Simulation summary

At the PBE+D3(BJ) level, rutile MgF$_{2}$ (-3.6% biaxial strain parallel to (001)) shows a ⟨ε$_{∞}$⟩ of 2.028, a direction-averaged n(0) of 1.424 and a birefringence Δn (n$_{e}$ − n$_{o}$) of 0.021. In experiments on unstrained MgF2 (P42/mnm), the size of the birefringence is 0.012 (single crystal, green light, optically positive). In experiments on unstrained MgF2 (rutile, P42/mnm), the electronic permittivity is 1.91. In experiments on unstrained MgF2 (tetragonal, P42/mnm), the refractive index is 1.38 (anisotropic).

According to DFT (PBE), zinc-blende ZnS (No. 216) (6 GPa) has a ⟨ε$_{∞}$⟩ of 5.964, a direction-averaged n(0) of 2.442 and a birefringence Δn (n$_{e}$ − n$_{o}$) of 0.000. Measurements on ZnS (F-43m) at ambient pressure find a refractive index of 2.3624 (polycrystal, at 600 nm, 295 K). Measurements on ZnS (wurtzite, P63mc) at ambient pressure find a size of the birefringence of 0.004 (single crystal, at 1400 nm). Measurements on ZnS (zincblende, F-43m) at ambient pressure find an electronic permittivity of 5.07.

At the DFT (PBE) level, rock-salt MgO shows a ⟨ε$_{∞}$⟩ of 3.241. When it is measured, the electronic permittivity is 2.964 (cubic).

At the DFT (PBE) level, TiSiC2 (P3m1) (-1% biaxial strain in the (0001) plane) (remark: doubtful) shows a ⟨ε$_{∞}$⟩ of 14.20.

According to DFT (PBEsol), cubic perovskite CsCdF3 (Pm-3m) has a ⟨ε$_{∞}$⟩ of 2.643, a direction-averaged n(0) of 1.626 and a birefringence Δn (n$_{e}$ − n$_{o}$) of 0.000.

At the DFT (LDA) level, cubic SrTiO$_{3}$ (No. 221) (-1.5% axial strain in the [001] direction) shows a ⟨ε$_{∞}$⟩ of 6.271. In experiments on unstrained SrTiO3 (perovskite, Pm-3m), the electronic permittivity is 5.2.

According to DFT (PBEsol), tetragonal PbTiO$_{3}$ (No. 99) (+0.5% biaxial strain parallel to (001)) has a ⟨ε$_{∞}$⟩ of 6.260, a direction-averaged n(0) of 2.502 and a birefringence Δn (n$_{e}$ − n$_{o}$) of -0.068. In the lab, unstrained PbTiO3 (P4mm) shows an electronic permittivity of 7 (300 K) and a refractive index of 2.6977 (at 589 nm).

According to DFT (PBEsol), Al1 N1 (No. 216) has a ⟨ε$_{∞}$⟩ of 4.638, a direction-averaged n(0) of 2.154 and a birefringence Δn (n$_{e}$ − n$_{o}$) of 0.000. Experiment gives Al1 N1 (F-43m) an electronic permittivity of 4.2 (zinc blende). Experiment gives Al1 N1 (wurtzite, P63mc) a refractive index of 2.15 (300 K, infrared).

According to DFT (PBE), Ge1 Hf2 O6 (No. 71) (remark: doubtful) has a ⟨ε$_{∞}$⟩ of 6.290 and a direction-averaged n(0) of 2.508.

At the DFT (r2SCAN) level, ordered Zr$_{1.5}$Hf$_{1.5}$N$_{4}$ (No. 44) (remark: doubtful) shows a ⟨ε$_{∞}$⟩ of 8.455.

At the r2SCAN+D3(BJ) level, ordered Sn$_{0.5}$Si$_{0.5}$O$_{2}$ (No. 65) (under biaxial strain of +1.6% in the (100) plane, other dimensions fixed) shows a ⟨ε$_{∞}$⟩ of 3.999.

At the AM05 level, Cl1 F1 Pb1 (No. 216) shows a ⟨ε$_{∞}$⟩ of 4.056, a direction-averaged n(0) of 2.014 and a birefringence Δn (n$_{e}$ − n$_{o}$) of 0.000. Measurements on Cl1 F1 Pb1 (matlockite, P4/nmm) find a refractive index of 2.1 (at 589 nm).